{"compound": "alpha-SnO", "space_group": "P4/nmm", "system": "+1.6% biaxial strain in the (001) plane, other dimensions held", "method": "PBE+D3(BJ)", "lowest zone-center optical phonon frequency (negative if imaginary) [1/cm]": 107.0}
{"compound": "HfSSe", "space_group": "No. 156", "system": "biaxially strained by -1.2% in the (0001) plane", "method": "optB88-vdW", "energy difference ΔE with respect to the unstrained lattice [meV per atom]": 3.407, "average in-plane stress (σxx + σyy)/2 (tensile > 0) [GPa]": -1.891}
{"compound": "HfVNbN3", "space_group": "Imm2", "system": "on the lattice of HfTiNbN3", "method": "PBEsol", "calculated energy band gap [eV]": 0.00}
{"compound": "GeTiO₄", "space_group": "No. 65", "method": "LAK", "average volume per atom [Å3/atom]": 10.2}
{"compound": "Zn₄S₃O", "space_group": "No. 156", "system": "biaxially strained by +2% in the (0001) plane", "method": "MACE-MPA-0 (machine-learned potential)", "average volume per atom [Å3/atom]": 18.7}
{"compound": "SiGe", "space_group": "No. 119", "method": "PET-OMat-S (machine-learned potential)", "lowest zone-center optical phonon frequency (negative if imaginary) [1/cm]": 125.0}
{"compound": "Ga₅AlPAs₅", "space_group": "No. 6", "method": "PBE", "average volume per atom [Å3/atom]": 23.2}
{"compound": "Na₂Re₂AsP", "space_group": "No. 99", "system": "biaxially strained by +1.5% in the (001) plane", "method": "PBE", "average volume per atom [Å3/atom]": 19.2}
{"compound": "hexagonal Gd₂O₃", "space_group": "No. 164", "method": "PBE", "average volume per atom [Å3/atom]": 14.5, "experimental value": "Gd2O3 (Ia-3): volume 15.80 Å³/atom (293 K, diffraction)"}
{"compound": "indium gallium aluminum oxide In₂GaAlO₆", "space_group": "No. 146", "method": "PBEsol", "electron effective mass [m₀]": 0.22}
{"compound": "hexagonal close-packed Pd", "method": "PBEsol", "remark": "without LO-TO splitting", "ω_max(Γ) [1/cm]": 224}
{"compound": "Ta₂Nb₄AsP₅", "space_group": "No. 8", "system": "-2% uniaxial strain parallel to [010]", "method": "PET-MAD-S 1.6 (machine-learned potential)", "average volume per atom [Å3/atom]": 16.0}